Calculated properties

- tetragonal HgSc₂S₄ (space group P4̄2m): HSEsol calculated minimum direct energy gap 2.521 eV
- rock-salt CsCl (space group Fm-3m), +1% uniaxial strain along [111], other dimensions held: GW (G0W0 from PBE) calculated minimum direct energy gap 7.629 eV [measured: unstrained CsCl (Pm-3m): band gap = 8.2 eV]
- monoclinic MgSn₃O₄ (space group Pm): HSE06@PBE calculated minimum direct energy gap 1.667 eV
- 6H-SiC (space group P6₃mc), ε_biax = +0.5% in the (0001) plane: GW (G0W0 from PBE) calculated minimum direct energy gap 4.053 eV [measured: unstrained SiC (3C, F-43m): smallest direct gap = 6.0 eV (298 K)]
- rhombohedral Sc₂O₃ (space group R3̄c), pressure: 4 GPa: AM05 calculated minimum direct energy gap 4.324 eV [measured: Sc2O3 (Ia-3) at ambient pressure: band gap = 6.3 eV]
- cubic Cd₃HgTe₄ (space group P4̄3m): HSE06@PBE calculated minimum direct energy gap 1.162 eV [measured: Cd0.75Hg0.25Te (alloy, F-43m): optical gap = 1.15 eV (film, electrodeposited as x = 0.72, annealed at 300 C with Hg loss, optical absorption)]
- Sc2InN3 (space group P-3m1), at 3 GPa: PBE calculated minimum direct energy gap 2.105 eV
- rock-salt MgS (space group Fm3̄m): PBE+D3 calculated minimum direct energy gap 3.760 eV
- WS₂, nanosheet, under an in-plane biaxial strain of +4%: HSE06 calculated minimum direct energy gap 1.865 eV
- monoclinic InScSi₂O₇ (space group C2): PBE calculated minimum direct energy gap 3.496 eV
- trigonal Sn₂GeSe₆ (space group P3̄1m): TASK calculated minimum direct energy gap 1.427 eV
- pyrite-type MgO₂: PBE calculated minimum direct energy gap 4.331 eV [measured: MgO2 (Pa-3): optical gap = 4.41 eV (nanostructure, UV-Vis absorption)]
- orthorhombic W₃MoO₁₂ (space group Pmm2), -1.5% uniaxial deformation along [001]: PBEsol calculated minimum direct energy gap 0.331 eV
- HfZrSeS₃O₂, nanosheet, under an in-plane biaxial strain of -1%: HSEsol calculated minimum direct energy gap 2.164 eV
- In3GaTe4 (space group P3m1): PBE0@PBE calculated minimum direct energy gap 1.304 eV
- antifluorite Li₂O, pressure: 6 GPa: GW (G0W0 from PBEsol) calculated minimum direct energy gap 8.449 eV
- HfNiSi (space group F-43m), -1.5% biaxial strain in the (001) plane: HSE06 calculated minimum direct energy gap 1.507 eV
- tetragonal Pb₃Zr₂O₇ (space group I4/mmm): PBEsol calculated minimum direct energy gap 2.015 eV
- rhombohedral MgZn₇O₈ (space group R3m), ε_biax = -0.5% in the (101̄0) plane: LDA calculated minimum direct energy gap 0.668 eV
- ZnTa2O6 (space group P42/mnm), -2.4% uniaxial strain along [110]: PBE0@PBE calculated minimum direct energy gap 5.339 eV [measured: unstrained ZnTa2O6 (Pbcn): band gap = 4.36 eV]
- tetragonal MgCd₄Se₂Te₃ (space group I4̄m2), +1.5% uniaxial deformation along [110]: HSEsol calculated minimum direct energy gap 1.513 eV
- C (space group Fd-3m): HSE06 calculated minimum direct energy gap 7.024 eV [measured: smallest direct gap = 7.3 eV (diamond, 298 K)]
- SrS (space group Fm-3m), on the lattice of CaS: PBEsol calculated minimum direct energy gap 2.239 eV [measured: unstrained SrS (phase not stated): smallest direct gap = 4.83 eV (2 K, at X)]
- trigonal InBN₂ (space group P3m1): GW (G0W0 from PBE) calculated minimum direct energy gap 1.631 eV
- cubic AgBr (space group Fm3̄m), fixed AgCl cell: PBE calculated minimum direct energy gap 3.077 eV [measured: unstrained AgBr (phase not stated): smallest direct gap = 4.44 eV (4.2 K, exciton peak plus binding energy, optical absorption)]
- orthorhombic Nb₂O₅ (space group Cmmm): r2SCAN calculated minimum direct energy gap 2.684 eV [measured: Nb2O5 (orthorhombic T-phase, Pbam): band gap = 3.42 eV (powder, UV-vis spectroscopy)]
- rhombohedral ScAl₅N₆ (space group R32): PBE0 calculated minimum direct energy gap 4.718 eV
- Cs2NaLaCl6 (space group P4/mmm), at 4 GPa: HSE06@PBE calculated minimum direct energy gap 5.321 eV
- hexagonal InGaO₃, biaxially strained by -4.5% in the (112̄0) plane, cell otherwise fixed: HSE06@PBE calculated minimum direct energy gap 4.502 eV [measured: unstrained InGaO3 (β-Ga2O3 type, C2/m): band gap = 3.3 eV (approximate)]
- trigonal GeSi₃ (space group P3m1): rev-vdW-DF2 calculated minimum direct energy gap 0.698 eV
- layered LiCoO₂ (space group R3̄m): WC calculated minimum direct energy gap 1.001 eV
- rock-salt BaS: HSE06 calculated minimum direct energy gap 3.174 eV [measured: smallest direct gap = 3.94 eV (NaCl type, single crystal, 2 K, direct gap at X point)]